Simulation summary

formula	space group	system	observed	theory	calculated electronic band gap [eV]
monoclinic HfSn3O8	C2/m	+2.4% (001) biaxial strain	-	HSE06@PBE	3.47
LaYAl2O6	R32	-	-	GW (G0W0@PBE)	6.92
trigonal ZrTaNb2N4	P3m1	-2.4% (0001) biaxial strain	-	r²SCAN	0.00
monoclinic ZrTiN2O	Cm	at 5 GPa	-	GLLB-SC	2.67
Li2CaGeO4	I-42m	-1.5% biaxial strain in the (001) plane	-	GW (G0W0@PBE)	6.80
trigonal Cd3HgZn2Te6	P3m1	at 4.5 GPa	-	HSE06@PBE	1.28
tetragonal SrS2	I4/mcm	-	SrS2 (C2/c): band gap = 2.47 eV (nanostructure, diffuse reflectance)	GW (G0W0@PBE)	2.68
hexagonal Ni2Ge	P63/mmc	-1% (0001) biaxial strain	-	GGA-PBE	0.00